First-principles data

cubic O6 Ra2 Te1 Zn1 in #225 by DFT-LDA → Poisson's ratio (Hill average) 0.340
trigonal Ga1 Mg2 Pd3 in #164, constrained to the Mg2Pd3Sn lattice by DFT-LDA → density of states within about 0.2 eV of the Fermi level 0.398 states/eV per atom
half-Heusler TiCoAs, under 8 GPa by WC → calculated band gap 1.38 eV
cubic perovskite SrFeO3 in #221, +3% equibiaxial strain in (110) by HSE (remark: without LO-TO splitting) → top optical phonon 520 cm⁻¹ [measured: unstrained SrFeO3 (cubic perovskite, Pm-3m): highest zone-centre phonon 559 cm⁻¹ (300 K, far-infrared ellipsometry)]
Sr2MgN6C6O6 in R-3 by GGA-PBEsol → volume 10.5 Å³ per atom
hexagonal Al1 Si1 Y1 in #189 by r²SCAN (remark: doubtful) → resistivity at 300 K 98.9 μΩ cm
SnGeO2 in P4/nmm, +2% uniaxial strain along [100] by rVV10 → lowest optical phonon at the zone centre (negative if imaginary) -99.67 cm⁻¹
tetragonal In3 Li1 Sb2 Te2 in #115 by GGA-PBEsol → energy of formation -0.32 eV per atom
orthorhombic S3 Sn1 Sr1 in #62 by GGA-PBEsol → lowest optical phonon at the zone centre (negative if imaginary) 44.63 cm⁻¹
orthorhombic Hg1 S2 Se2 Zn3 in #35 by HSE → energy of formation -0.74 eV per atom
hcp Co, +1.5% shear deformation between [1-100] and [0001] by LDA (VWN) → net moment 1.54 μB per atom [measured: unstrained Co (hexagonal, P63/mmc): saturation moment per atom 1.715 μB (near 0 K)]
tetragonal Al1 Ga3 Ru6 W2 in #107 by PET-MAD-S 1.6 (machine-learned potential) → energy of formation -0.33 eV per atom
tetragonal F4 Rb2 Zn1 in #139, constrained to the Rb2CdF4 lattice by MACE-MPA-0 (machine-learned potential) → lowest optical phonon at the zone centre (negative if imaginary) -39.22 cm⁻¹
tetragonal Hf1 Ru1 Sc4 in #123 by PET-MAD-S 1.6 (machine-learned potential) → volume 21.8 Å³ per atom
trigonal ordered Ge0.6875Sn0.3125 in #156 by GGA-PBEsol → density of states within about 0.4 eV of the Fermi level 0.182 states/eV per atom
Mg4ZnS2Se3 in Imm2, -1.5% biaxial strain in the (001) plane by r²SCAN → energy relative to the unstrained cell 1.965 meV/atom, mean in-plane stress, positive in tension -0.887 GPa
orthorhombic Na3 S2 Se2 Ta1 in #42 by HSE → volume 25.0 Å³ per atom
MgSc2GeO6 in P-3m1, -1.6% biaxial strain in the (0001) plane by HSE → calculated band gap 1.20 eV
La2PtAl3 in R-3m, at 1 GPa by r²SCAN → density of states within about 0.2 eV of the Fermi level 0.492 states/eV per atom
cubic C3 Sc4 in #220 by SevenNet-l3i5 (machine-learned potential) → energy of formation -0.54 eV per atom
tetragonal Bi1 La2 O2 in #139, +0.8% equibiaxial strain in (001) by HSE → calculated band gap 0.00 eV
hexagonal Al2 Ba1 Rh3 in #191 by r²SCAN+SOC → energy of formation -0.73 eV per atom
tetragonal ordered Mo2.5W0.5Co in #115 by HSE12s (remark: doubtful) → volume 14.9 Å³ per atom
monoclinic Ca1 Cl4 Na2 in #12 by evGW0@r²SCAN → calculated smallest direct gap 8.624 eV
tetragonal Cd1 F2 I2 Rb2 in #139 by BEEF-vdW → elastic constant C13 4.93 GPa, elastic constant C33 19.00 GPa, elastic constant C44 4.60 GPa, Poisson's ratio (Hill average) 0.268, longitudinal speed of sound in a polycrystal 2.424 km/s, transverse speed of sound in a polycrystal 1.364 km/s
monoclinic ordered HfSi0.75Ge0.25 in #6 by r²SCAN → density 10.50 g/cm³, mean distance to the nearest neighbour 2.598 Å, lattice constant a 5.250 Å, lattice constant b 3.801 Å, lattice constant c 6.902 Å, β of the conventional cell 90.07 °
PdPt2Sb2 in R-3m by r²SCAN-L → density of states within about 0.2 eV of the Fermi level 0.379 states/eV per atom
L12 TiPt3 in Pm-3m, -2% uniaxial strain along [111] by r²SCAN (remark: without LO-TO splitting) → top optical phonon 184 cm⁻¹
hexagonal ordered Si0.5Sn0.5 in #186, -1.5% equibiaxial strain in (0001) by DSH → calculated smallest direct gap 1.156 eV
monoclinic Pt1 S2 Se2 Zr1 in #6 by r²SCAN+D3(BJ) → calculated band gap 0.77 eV
tetragonal Al3 Ca1 Fe2 in #123 by HISS → calculated band gap 0.00 eV
Zr2Se in P-3m1 by GFN1-xTB (tight binding) → density of states within about 0.2 eV of the Fermi level 3.880 states/eV per atom, mean Fermi velocity 0.653 10⁵ m/s